Computed values

Calculations on La₄Bi₃Te (Pmmm) with MS-PBEl yield a calculated energy gap of 0.0 eV.
With DFT (PBEsol), we obtain for FePt₆Ni (P4/mmm) (ε_biax = +1.5% in the (001) plane) a volume per atom of 14 Å³/atom.
With DFT (r2SCAN), we obtain for Cd₂ZnGe₂O₇ (P-42₁m) a ρ_calc of 5.674 g/cm³, an average nearest-neighbour interatomic distance of 1.862 Å, a lattice constant a of 7.959 Å, a c-axis length of 5.058 Å and an average distance from the Cd site to its 8 nearest neighbors of 2.560 Å.
Calculations on CaIn2SrCl6 (R3) with MS2 (remark: doubtful: it includes the strain energy of another functional's geometry) yield a formation energy from the elements of -1.9 eV atom⁻¹.
Calculations on TaAg₂ (Immm) with PET-OMat-S (machine-learned potential) yield a volume per atom of 17 Å³/atom.
With DFT (r2SCAN), we obtain for WCo₂ (C2/m) (at p = 3 GPa) a calculated energy gap of 0.0 eV.
Calculations on AgHg2GaTe4 (I-42m) (-2.25% biaxial strain in the (001) plane) with DFT (PBEsol) yield a strain energy of 4.700 meV atom⁻¹ and a mean biaxial stress (tension positive) of -1.052 GPa.
Calculations on VAu₄ (C2/m) with r2SCAN-L yield a calculated energy gap of 0.0 eV.
Calculations on Cs₂ZnSi (Cmcm) with hybrid DFT (HSE06) yield a lattice constant a of 11.65 Å, a cell length b of 8.002 Å, a c-axis length of 6.669 Å, a ρ_calc of 3.837 g/cm³, an average nearest-neighbour interatomic distance of 3.081 Å and a min. Cs–1NN distance of 3.784 Å.
Calculations on BiNiO3 (R3c) with PET-OMAD-S (machine-learned potential) yield a VRH shear modulus G of 49.25 GPa, an isotropic Young's modulus in the Voigt–Reuss–Hill (VRH) scheme of 132.3 GPa, a C11 of 239.7 GPa, a C12 of 147.6 GPa, a C13 of 90.33 GPa and a C33 of 172.2 GPa.
Calculations on TiTaWCo (F-43m) with rSCAN yield a near-Fermi-level density of states (DOS, window half-width ≈ 0.2 eV) of 0.433 states/eV per atom and an avg. Fermi velocity vF of 3.135 10⁵ m/s.
With MACE-MPA-0 (machine-learned potential), we obtain for Ti₃Al₃CN₅ (P3m1) (remark: without LO-TO splitting) a top zone-centre optical mode of 749 cm-1.
With DFT (r2SCAN), we obtain for TiSSe (I212121) a volume per atom of 28 Å³/atom.
With DFT (r2SCAN), we obtain for Fe₂NiB (I-4) a magnetic moment of 1.4 Bohr magnetons per atom.
With rMS-RPBEl, we obtain for TiTaCo (Fmmm) (+3% biaxial strain in the (010) plane) a near-Fermi-level density of states (DOS, window half-width ≈ 0.2 eV) of 1.143 states/eV per atom.
With PET-OMat-S (machine-learned potential), we obtain for Ti₂Al₃Ru₃ (R-3m) a lowest zone-centre optic mode frequency (negative when imaginary) of 102.7 cm-1.
Calculations on CaCuO₂ (Cmmm) (under uniaxial strain of +1% in the [001] direction) with PBEsol+DMFT yield a calculated energy gap of 1.3 eV. Measurements on unstrained CaCuO2 (P4/mmm) find a band gap of 1.5 eV.
Calculations on Ti₂MnPt₂CuAl₂ (P-4m2) with rev-vdW-DF2 yield a volume per atom of 14 Å³/atom.
With vdW-DF-cx, we obtain for YZnAl (P6₃/mmc) (-3.6% biaxial strain parallel to (0001), zero out-of-plane strain) (remark: doubtful: the average over energy may be far from the value at the Fermi level itself, and can even change the other way) a near-Fermi-level density of states (DOS, window half-width ≈ 0.2 eV) of 0.565 states/eV per atom.
With r2SCAN+SOC, we obtain for Zr₃VCN₃ (P4/mmm) (remark: not the ground state) a magnetic moment of 0.2 Bohr magnetons per atom.
With DFT (PBEsol), we obtain for LaIrPdSb₂ (P4/nmm) (same cell size and shape as LaCoPdSb₂) a near-Fermi-level density of states (DOS, window half-width ≈ 0.2 eV) of 0.380 states/eV per atom.
With DFT (r2SCAN), we obtain for L12 Pt₃Ag (Pm-3m) (under uniaxial strain of -1% in the [110] direction) an avg. Fermi velocity vF of 4.342 10⁵ m/s, a strain energy of 0.920 meV atom⁻¹ and a uniaxial stress (tension positive) of -1.921 GPa.
Calculations on MnTe2 (Cmce) (+0.8% biaxial strain in the (001) plane) with DFT-LDA yield a calculated energy gap of 0.0 eV.
Calculations on CoAgSn2 (P-3m1) with PET-OMat-S (machine-learned potential) yield a B0 of 77 GPa.
Calculations on Hf₂Rh₂Zn (P4/mbm) with PET-OMat-S (machine-learned potential) yield a volume per atom of 18 Å³/atom.
With rev-vdW-DF2, we obtain for FeWO₄Cl (Pmmn) (magnetic configuration: parallel) a volume per atom of 17 Å³/atom.
Calculations on KLiTeBr₄Cl₂ (C2) with MACE-MPA-0+D3(BJ) (machine-learned potential) (remark: without LO-TO splitting) yield a top zone-centre optical mode of 278 cm-1.
Calculations on rock-salt GeSe (Fm-3m) (at 2 GPa) with DFT-LDA yield a B0 of 80 GPa. When GeSe (Pnma) at ambient pressure is measured, the bulk modulus is 37.9 GPa.
Calculations on Rb₂Sc₂Bi₂Se (I4/mmm) with optB88-vdW yield a formation energy from the elements of -1.0 eV atom⁻¹.
With DFT (r2SCAN), we obtain for Sn₂Zn₃Se₂Te₃ (Imm2) a formation energy from the elements of -0.3 eV atom⁻¹.
Calculations on Sr₂Ta₂O₇ (Cmc2₁) (ε_biax = +2% in the (001) plane) with DFT (PBEsol) (remark: doubtful) yield a directionally averaged hole effective mass (harmonic mean) of 1.803 mₑ.
Calculations on SnGeSi6 (I-4) (-1.2% biaxial strain in the (100) plane) with hybrid DFT (HSE06) yield a volume per atom of 22 Å³/atom.